Calculated properties

r²SCAN gives K2CuIO6 (space group R3) a magnetisation with spins free to turn of 0.00 T and a lead of the lowest order, collinear or not, over parallel spins of 5 meV per magnetic atom.

r²SCAN gives Ba2MnSb2O (space group I-4m2) a formation energy of -1.36 eV/atom.

G0W0@r²SCAN, before the exciton predicts that K2LiAl3F12 (space group R-3m) has a calculated band gap by G0W0, before the exciton of 11.95 eV.

r²SCAN+rVV10 gives Co2PtS3 (space group P42/mmc) a density of 6.36 g/cm³, an energy above competing phases of 31 meV/atom and a cohesive energy of 4.70 eV/atom.

Measurements on MoOCl3 (monoclinic, P21/c) find a density of 3.151 g/cm³ (single crystal, X-ray density, X-ray diffraction). r²SCAN+rVV10 gives MoOCl3 (space group P42nm) a density of 3.26 g/cm³, an energy above competing phases of -34 meV/atom and a cohesive energy of 4.01 eV/atom.

r²SCAN predicts that ZnAl2S4 (space group R3m) has a formation energy of -1.08 eV/atom.

PBE predicts that Mn2Os (space group Fd-3m) has a magnetic moment of 0.35 μB/atom.

As measured, PbO (P4/nmm) has a volume of 19.67 Å³/atom (182 K, diffraction). r²SCAN+rVV10 gives PbO (space group Pnma) a volume of 18.8 Å³/atom.

HSE06 gives CsLa2CuSe4 (space group Cmcm) a calculated band gap of 1.83 eV.

r²SCAN predicts that Ba2FeP2F (space group P-4m2) has a density of 4.59 g/cm³, an energy above competing phases of 255 meV/atom, a cohesive energy of 4.27 eV/atom and a states at Fermi level of 0.07 per eV per atom.

PBE predicts that NiZrTa2O8 (space group P2) has a volume of 11.8 Å³/atom.

PBE gives Sr3SbTe2 (space group P63/mcm) (no spin) a calculated band gap of 0.00 eV.